Task: estimate the optPBE-vdW result for Sb1 Sc2 Te1 [P-6m2].
Answer: volume 26.3 Å³/atom

Task: estimate the LDA result for S2 Sc3 [R-3m].
Answer: density of states within about 0.2 eV of the Fermi level 0.941 states/eV per atom, shear modulus (Hill average) 50.11 GPa, Young's modulus (Hill average) 128.4 GPa, elastic constant C11 175.3 GPa, elastic constant C12 40.60 GPa and elastic constant C13 70.82 GPa

Task: estimate the PBEsol result for Zr2RuSi2 [Immm].
Answer: density of states within about 0.2 eV of the Fermi level 0.568 states/eV per atom

Task: estimate the r2SCAN result for B2NP [Pmn21].
Answer: longest distance from N to its first shell of neighbours 1.722 Å

Task: estimate the HSE06 result for Cu1 Hg1 Li1 Pb1 Te4 [I-4].
Answer: energy of mixing from Cu2HgPbTe4 and Li2HgPbTe4 in the I-42m structure -0.023 meV/atom

Task: estimate the SCAN+rVV10 result for CdMgSSe [Pm].
Answer: calculated band gap 2.01 eV

Task: estimate the r2SCAN result for Ag2 Sb1 [C2/c].
Answer: energy of formation 0.12 eV/atom

Task: estimate the MS-B86bl result for Ir1 Mn1 Ni1 Sn1 [Pmmm].
Answer: volume 14.6 Å³/atom

Task: estimate the r2SCAN result for Na2MgZrSe4 [P2/m] (+0.5% biaxial strain in the (010) plane).
Answer: lowest optical phonon at the zone centre (negative if imaginary) 60.66 cm⁻¹

Task: estimate the r2SCAN result for MgAgZn [P-6m2].
Answer: volume 17.3 Å³/atom

Q: What does r²SCAN+SOC give for S3 Sb1 Y1 [P21/m]?
A: The hole mass (harmonic mean over directions) is 0.731 m_e.

Q: What does HSE06 give for Li1 Nb1 Os1 Pb1 [F-43m]?
A: The mean electron mass is 0.43 m_e.

Task: estimate the PBEsol result for Cd1 Hg5 Te6 [P3m1] (uniaxial [0001] strain of +1.6%, laterally clamped).
Answer: calculated band gap 0.00 eV

Task: estimate the HSE06 result for O3 W1 [Pbcm].
Answer: volume 13.9 Å³/atom
When O3 W1 (P21/c) is measured, the volume is 13.22 Å³/atom (diffraction).

Q: What does PBEsol give for Al3 Ga1 P3 Sb1 [R3m]?
A: The elastic Debye temperature is 409.6 K.

Task: estimate the PBEsol result for Ni1 O1 [R-3m] (uniaxial [1-100] strain of -3%, laterally clamped).
Answer: net moment 0.00 μB/atom

Task: estimate the r2SCAN result for Cd4 Mg1 Te5 [R3m].
Answer: lowest optical phonon at the zone centre (negative if imaginary) 21.30 cm⁻¹, mean lattice thermal conductivity at 300 K 4.862 W/(m K), lattice thermal conductivity across the c axis at 300 K 5.319 W/(m K) and mean lattice thermal conductivity at 300 K with a single isotope of each element 4.950 W/(m K)

Task: estimate the PBEsol result for TaTi2N3 [Amm2].
Answer: longitudinal speed of sound in a polycrystal 7.850 km/s, transverse speed of sound in a polycrystal 4.600 km/s and elastic Debye temperature 706.5 K

Q: What does PBEsol give for Au1 Ga6 La1 [P4/mmm] (at 10 GPa) (remark: without LO-TO splitting)?
A: The top optical phonon is 297 cm-1.

Q: What does SevenNet-l3i5 (machine-learned potential) give for Bi1 Sc1 Se1 Te2 [R-3m] (remark: doubtful: it includes the strain energy of another functional's geometry)?
A: The energy of formation is -0.81 eV/atom.

Q: What does MS0 give for N1 Si1 Zr2 [R-3m]?
A: The density of states within about 0.2 eV of the Fermi level is 0.447 states/eV per atom and the mean Fermi velocity is 5.892 10⁵ m/s.

Task: estimate the LDA result for K2 O3 Pb2 [I213].
Answer: calculated band gap 1.35 eV

Task: estimate the r2SCAN result for BaCdF4 [Cmcm].
Answer: energy of formation -3.26 eV/atom

Q: What does r2SCAN give for Au2 Ba1 P4 [I4/mmm]?
A: The phonon-limited resistivity at 300 K is 133.8 μΩ cm.